## Li3SI (R3)
PET-MAD-S 1.6 (machine-learned potential) results
volume: 21 Å3/atom

## SiSn (#160)
rVV10 results
volume: 28 Å3/atom

## CuGeO2 (#36)
DFT (PBE) results
volume: 12 Å3/atom

## PbFCl-type BaFBr
DFT (PBEsol) results
volume: 25 Å3/atom
measured: volume = 25.20 Å³/atom (diffraction)

## HfZr4S10 (#87)
DFT (PBEsol) results
volume: 20 Å3/atom

## WMoS4 (P-6m2), +2% uniaxial strain along [11-20]
rev-vdW-DF2 results
volume: 18 Å3/atom

## HfZrTi2O8 (#25)
DFT (r2SCAN) results
volume: 11 Å3/atom

## TiVCo2Si2 (#31), +0.75% biaxial strain parallel to (001)
DFT (r2SCAN) results
volume: 12 Å3/atom